When a neutral As vacancy (next to 4 B) in Ga2AlB2As5 [R3m] (30-atom cell, from the pure elements) is calculated with r2SCAN+D3(BJ) (remark: doubtful: it includes the strain energy of another functional's geometry), the defect formation enthalpy ΔHf is 4.4 eV. We ran r2SCAN+D3(BJ) on a free-standing 2D crystal of Zr2S3Se [Pmn2_1, no. 31] (1 ML) and found that its ionization potential is 6.5 eV. In the lab, ZrS1.5Se0.5 (alloy, P-3m1) shows an ionisation energy of 6.74 eV ((001) face, photoemission threshold).